formula  symmetry  system  functional  volume [Å³/atom]  experimental value
tetragonal Sr-Ga compound SrGa4  I4/mmm, #139  -  DFT-r2SCAN  21  volume = 21.19 Å³/atom (diffraction)
Ti2CGe MAX phase  P63/mmc  -0.75% uniaxial strain along [0001]  DFT-PBEsol  13  -
orthorhombic Mo-Pt compound MoPt  Pmma, #51  biaxially strained by +1.5% in the (010) plane  DFT-PBEsol  15  -
hexagonal close-packed La  -  -  DFT-PBEsol  35  La (Fm-3m): volume = 37.30 Å³/atom (diffraction)
zinc-blende GaP  F-43m  +0.8% biaxial strain in the (001) plane  DFT-PBEsol  20  unstrained GaP (F-43m): volume = 20.24 Å³/atom (diffraction)
L10 TiAl  -  -  revPBE  17  -
trigonal lead beryllium phosphide (PbBe2P2)  P-3m1, #164  -  DFT-PBEsol  17  -
zinc-blende BeS  F-43m  -3% uniaxial strain along [111]  DFT-PBE  14  -